{"formula": "ordered MnP0.5As0.5", "sg": "Pmn2_1, orthorhombic", "case": "biaxial ε∥ = +1.5%, (001) plane", "xc": "PBEsol", "unit-cell edge length a [angstrom]": 3.279, "b [angstrom]": 5.379, "unit-cell edge length c [angstrom]": 5.809, "mass density [g/cm³]": 6.994, "average nearest-neighbor distance ⟨dNN⟩ [angstrom]": 2.295, "minimum distance from As to its nearest neighbors [angstrom]": 2.348}
{"formula": "BaSrTi2O6 (BST50)", "sg": "P4mm, tetragonal", "xc": "r2SCAN+D3(BJ)", "calculated energy gap [eV]": 2.26, "measured": "Ba0.5Sr0.5TiO3 (alloy, Pm-3m): optical gap 3.05 eV (film, spin-coated at 5500 rpm on Si(100), annealed 850 C, reflectance Tauc plot)"}
{"formula": "HgCd3S2Se2", "sg": "P3m1, trigonal", "xc": "WC", "enthalpy of formation [eV per atom]": -0.49}
{"formula": "intermetallic CrAl5", "sg": "P6_322, hexagonal", "case": "biaxial ε∥ = +1.5%, (0001) plane", "xc": "PBE", "volume [Å³ per atom]": 15.1}
{"formula": "In8TeSSe6", "sg": "R3m, rhombohedral", "xc": "PBE+D3(BJ)", "unit-cell edge length a [angstrom]": 8.099, "unit-cell edge length c [angstrom]": 25.13, "mass density [g/cm³]": 5.415, "average nearest-neighbor distance ⟨dNN⟩ [angstrom]": 2.646, "minimum distance from Te to its nearest neighbors [angstrom]": 2.816, "first-shell Te bond distance (max.) [angstrom]": 2.816}
{"formula": "yttrium scandium indium nitride (YSc2In2N5)", "sg": "Imm2, orthorhombic", "case": "+0.5% uniaxial deformation along [100]", "xc": "PBE", "volume [Å³ per atom]": 12.9}
{"formula": "fcc copper", "case": "+1.6% strain along the [110] axis, no transverse cell relaxation", "xc": "PBEsol", "average nearest-neighbor distance ⟨dNN⟩ [angstrom]": 2.519, "minimum distance from Cu to its nearest neighbors [angstrom]": 2.519, "first-shell Cu bond distance (max.) [angstrom]": 2.559}
{"formula": "L21 Co2FeSi", "xc": "LDA", "magnetization M [μB per atom]": 1.18, "measured": "saturation moment per atom 1.49 μB"}
{"formula": "intermetallic RuRhNi", "sg": "P3m1, trigonal", "xc": "PET-OMat-S (machine-learned potential)", "volume [Å³ per atom]": 13.0}
{"formula": "CdSn3O4", "sg": "P4mm", "case": "on the lattice of MgSn3O4", "xc": "LAK", "remark": "doubtful: the gap is so narrow that the bands may be inverted", "electron effective mass [m_e]": 0.82}
{"formula": "ordered In0.25Ga0.75N", "sg": "Cm, monoclinic", "case": "biaxial ε∥ = -1.5%, (100) plane", "xc": "PBE", "calculated Eg^dir [eV]": 0.804, "measured": "In0.25Ga0.75N (alloy, P63mc): band gap 2.55 eV (film, 105 nm, 295 K, optical transmission)"}
{"formula": "bromellite (beryllium oxide)", "xc": "PBEsol", "remark": "without LO-TO splitting", "highest-frequency Γ mode without LO–TO splitting [cm⁻¹]": 871, "measured": "highest zone-centre phonon 1097 cm⁻¹ (bromellite, Raman)"}
{"formula": "LiMg2", "sg": "P63/mmc", "case": "+1% uniaxial strain along [0001]", "xc": "PET-OMat-S (machine-learned potential)", "volume [Å³ per atom]": 21.7}
{"formula": "bcc iron", "sg": "Im-3m, cubic", "xc": "PBEsol", "elastic stiffness constant C12 [GPa]": 177.5, "elastic stiffness constant C44 [GPa]": 131.6, "largest local spin magnetic moment μ_spin [μB]": 2.135, "measured": "C12 140 GPa (α, 298 K), C44 117 GPa (bcc), ordered moment 2.2 μB (bcc, for Fe, 0 K, neutron diffraction)"}
{"formula": "InGaPSb", "sg": "R3m, rhombohedral", "case": "[0001]–[1-100] shear strain: +2.25%", "xc": "LDA", "N(E) within ~0.2 eV of EF [states/eV per atom]": 0.136, "E(ε) − E(0) [meV atom⁻¹]": 1.057, "τ [GPa]": 0.561}
{"formula": "hafnium niobium oxide (HfNbO4)", "sg": "P2_1/m, monoclinic", "xc": "PBEsol", "⟨dNN⟩ (Nb site, 4-fold coordination) [angstrom]": 2.060}
{"formula": "WMo", "sg": "Ama2", "case": "+1.6% biaxial strain in the (010) plane, other dimensions held", "xc": "r2SCAN", "average nearest-neighbor distance ⟨dNN⟩ [angstrom]": 2.617, "minimum distance from W to its nearest neighbors [angstrom]": 2.538, "first-shell W bond distance (max.) [angstrom]": 3.147}
{"formula": "barium strontium niobium oxide (BaSrNb2O6)", "sg": "P4/mmm, tetragonal", "case": "under an applied pressure of 5 GPa", "xc": "r2SCAN", "ΔV/V [%]": -2.501}
{"formula": "Cu2In3", "sg": "C2/m", "xc": "SevenNet-0 (machine-learned potential)", "remark": "doubtful: it relaxed to a cell whose proportions differ from the given one's by over 8%", "volume [Å³ per atom]": 20.1}
{"formula": "intermetallic MnCoPtNi5", "sg": "Pmmm, orthorhombic", "case": "biaxial ε∥ = -1%, (001) plane", "xc": "PBE", "calculated energy gap [eV]": 0.00}
{"formula": "InGaTeSe", "sg": "P2/m, monoclinic", "case": "under an applied pressure of 3 GPa", "xc": "PW91", "N(E) within ~0.4 eV of EF [states/eV per atom]": 0.369}
{"formula": "intermetallic RhCo", "sg": "P-3m1, trigonal", "xc": "PET-OMat-S (machine-learned potential)", "remark": "without LO-TO splitting", "highest-frequency Γ mode without LO–TO splitting [cm⁻¹]": 257}
{"formula": "cadmium chromium oxide (Cd2CrO4)", "sg": "I4/mmm, tetragonal", "xc": "TPSS", "remark": "doubtful: it includes the strain energy of another functional's geometry", "enthalpy of formation [eV per atom]": -1.27}
{"formula": "Ge4SSeTe2", "sg": "Pm, monoclinic", "xc": "rVV10", "remark": "doubtful", "electron effective mass [m_e]": 0.22}